Compound; Space group; Case; Theory; Theoretical E_g (direct) [eV]; observed
Cd₂PCl(112̄0); R3m; 4.3 Å film; revPBE+D3; 2.302; -
HZO(100); Pmmn; 7.2 Å film; HSE06@PBE; 5.505; -
Si₃GeSn₂; I4̄m2; -; DFT-PBE; 0.260; -
bismuth oxyselenide(101); I4/mmm; 3.7 Å film; HSE06@PBE; 2.832; -
rock-salt SrTe; Fm-3m; (110) surface, 7.0 Å film; vdW-DF; 1.016; bulk SrTe (Fm-3m): smallest direct gap = 3.6 eV (optical spectroscopy)
Al₂PAs(112̄0); R3m; 17.7 Å film; hybrid DFT (HSE06); 2.128; -
InBNSb(112̄0); P3m1; 3.6 Å film; DFT (r2SCAN); 1.003; -
AgO₄I; I4̄2m; -; HSE06@PBE; 2.889; -
magnesium metasilicate; -; film, in (100) orientation,, about 10 Å thick (on the ordered crystal's own axes), with Sn for the outermost Si; revTPSS; 2.514; -
monoclinic aluminum niobate(100); -; 17.5 Å film; hybrid DFT (HSE06); 4.846; -
indium antimonide; -; film, in (110) orientation,, about 9 Å thick; DFT (r2SCAN); 1.139; -
orthorhombic tridymite (silica); C222₁; -; HSE06@PBE; 7.295; SiO2 (P42/mnm): optical gap = 8.75 eV (single crystal, 290 K, optical absorption threshold)